First-principles data

Compound	Symmetry	Case	measured	Functional	Remark	Computed band gap [eV]
IrO2	-	isolated sheet, bilayer, one layer rotated by 180°, O over deeper-lying O	-	rev-vdW-DF2	-	0.00
CuAu-ordered GaAlAs2	P-4m2	-	-	GGA-PBE	-	1.07
BiSbSe3	-	isolated sheet, untwisted bilayer, Se over a subsurface Se site of the other layer	-	HSE	-	0.83
ordered InAs0.25P0.25Sb0.5	P222, no. 16	periodic 3/3 multilayer	-	GGA-PBEsol	-	0.00
ordered GaTe0.5Se0.5	-	isolated sheet, double layer, interlayer rotation 180°, Te at the Ga top site	-	HSE	-	1.72
ordered MgSe0.5S0.5	P4/nmm, no. 129	periodic 4/4 multilayer	-	PBE0@PBE	-	3.74
BiSbTe3	-	isolated sheet, bilayer, parallel stacking, Te over Te	-	HSE	-	0.97
SnMgGe2N4	Cm, no. 8	-	-	HSE06@PBE	-	1.60
IrPd	Pmmn, no. 59	periodic 2/2 multilayer	-	GGA-PBEsol	-	0.00
InSe	-	isolated sheet, bilayer, 180° twist, Se above a hollow site	-	HSE	-	1.71
WSTe	-	isolated sheet, double layer, interlayer rotation 180°, S at the Te top site	-	HSE	-	0.55
GaSe	-	isolated sheet, double layer, interlayer rotation 180°, Se–Se eclipsed across the interface	-	PBEsol+D3(BJ)	-	1.87
ZrS2	-	sheet, two layers, turned 180°, S over S	-	LDA	-	0.78
Mo2Se3Te	P3m1	-	Mo2Se3Te (alloy, P63/mmc): optical gap = 1.42 eV (1 layer, photoluminescence peak)	GW (G0W0@PBE)	doubtful	0.82
InMnO3	P63/mmc, no. 194	-	-	GGA-PBEsol	not the ground state	0.00
ordered In0.5Ga0.5S0.5Se0.5	-	isolated sheet, bilayer, parallel stacking, Se over In	-	PBE+D3(BJ)	-	1.26
Hf2PtAl	Pmmm, no. 47	-	-	LAK	-	0.00
In2SeS	-	sheet, two layers, turned 180°, S over In	-	HSE06@PBE	-	1.85
WSSe	-	isolated sheet, double layer, interlayer rotation 180°, S at the Se top site	-	LDA	-	1.09
InN	-	-	band gap = 0.7 eV (approximate)	revPBE	-	0.00